With hybrid DFT (HSE06), we obtain for ordered Hg0.25Zn0.75O (I-4m2) a calculated least direct gap of 2.50 eV.
With DFT (r2SCAN), we obtain for MoZn2 (Cmcm) a formation energy of 0.13 eV per atom.
Calculations on Si2P4O3F2 (P21) with r²SCAN+rVV10 with independent particles and HSE06's gap, at long wavelengths yield a long-wave birefringence by independent particles of 0.577 and a long-wave refractive index by independent particles of 2.25.
Calculations on Tl3V5O14 (P31m) with an optimally tuned hybrid (PBE-based) yield a tuned share of exact exchange at short range of 16.1 % and a spread of the Wannier function that it's tuned on of 1.29 Å².
Calculations on Th2SnPo (R3m) with DFT (r2SCAN) yield a volume of 34.1 Å³ per atom.
With r²SCAN+rVV10, we obtain for Zn2In2N3F (Pmc21) a formation energy of -0.57 eV per atom.
Calculations on CsBr2F (P2/m) with DFT (r2SCAN) yield a formation energy of -1.47 eV per atom.
With r²SCAN with independent particles and HSE06's gap, at long wavelengths, we obtain for CuAlSi2As4 (I-4) (gap: HSE06, wavelength: 589, thickness: 500) a long-wave refractive index by independent particles of 3.35 and a long-wave birefringence by independent particles of 0.042.
Calculations on LaYSi2H2 (Amm2) with DFT (r2SCAN) yield a phonon-limited resistivity at 300 K along the best direction in r2SCAN of 16.47 μΩ cm, a ratio of the highest to the lowest resistivity by direction in r2SCAN of 2.11, a phonon-limited resistivity at 77 K by Ziman's formula in r2SCAN of 2.96 μΩ cm, a rise of the phonon-limited resistivity with temperature at 300 K of 0.43 % per K, a Drude lifetime of the electrons at 300 K in r2SCAN of 21.4 fs and a plasma energy in r2SCAN of 3.08 eV.
Experiment gives Ca3(PO4)2 (R-3m) a volume of 11.42 Å³/atom (diffraction). With DFT (r2SCAN), we obtain for Ca3(PO4)2 (R-3m) a volume of 11.4 Å³ per atom.
Calculations on KLi5Se3 (Imm2) with hybrid DFT (HSE06) yield a calculated band gap of 2.98 eV.
Calculations on delta-AlO(OH) (Pmn21) with DFT (r2SCAN) yield a largest coupling of a longitudinal thickness vibration of 10.4 %, a largest longitudinal piezoelectric strain coefficient of 5.6 pC/N, a largest longitudinal piezoelectric stress coefficient of 1.95 C/m², a largest longitudinal piezoelectric voltage coefficient of 56.0 mV m/N, a hydrostatic piezoelectric coefficient of 7.0 pC/N and a largest piezoelectric shear coefficient of 6.6 pC/N.
Calculations on FeIn2GaTe4 (C2) with r²SCAN+rVV10 yield a density of 6.05 g/cm³, an energy above competing phases of 166 meV/atom and a cohesive energy of 3.11 eV/atom.
With DFT (r2SCAN), we obtain for pyrite-type RuTe2 a shear modulus of 85 GPa and a Young's modulus of 207 GPa.
Calculations on Pt4Al5Si3 (P-42m) with DFT (PBEsol) yield a magnetic moment of 0.00 μB per atom.
With DFT (r2SCAN), we obtain for TlCaF3 (Pm-3m) a formation energy of -3.26 eV per atom.
With hybrid DFT (HSE06), we obtain for Cs4Ge2BrCl7 (Cm) a calculated band gap of 2.48 eV.
Calculations on Ar2Hg (P-3m1) with r²SCAN+D4 yield a formation energy of 0.03 eV per atom.
With hybrid DFT (HSE06), we obtain for SrSeBr (P21/c) a calculated band gap of 1.76 eV.
With hybrid DFT (HSE06), we obtain for RbVCl3F3 (R3m) a calculated band gap of 2.49 eV.
With DFT (r2SCAN), we obtain for RbCuTiTe3 (C2221) a volume of 34.1 Å³ per atom.
With DFT (r2SCAN), we obtain for Li3Ir2Pd (P-6m2) a magnetic moment of 0.00 μB per atom.
With optB86b-vdW, we obtain for SnO (Pnma) a magnetic moment of 0.00 μB per atom.
Experiment gives V2O5 (orthorhombic Pmmn) an optical gap of 2.11 eV (powder, 300 K, UV-vis diffuse reflectance). With hybrid DFT (HSE06), we obtain for high-pressure δ-V2O5 a calculated band gap of 2.64 eV.